{"compound": "V2SiO5", "space_group": "Fddd", "system": "neutral Si vacancy", "method": "r2SCAN+U", "net magnetic moment of the vacancy supercell relative to the pristine supercell [Bohr magnetons]": 0.00}
{"compound": "SrCaSiO4", "space_group": "Pnma", "system": "site: Sr", "method": "an estimate of Ce³⁺'s light (PBEsol ΔSCF and a learned potential's force constants)", "estimated ΔE_Stokes(Ce³⁺) [eV]": 0.31, "predicted full width at half maximum of each of the two Ce³⁺ emission sub-bands at 300 K [meV]": 234}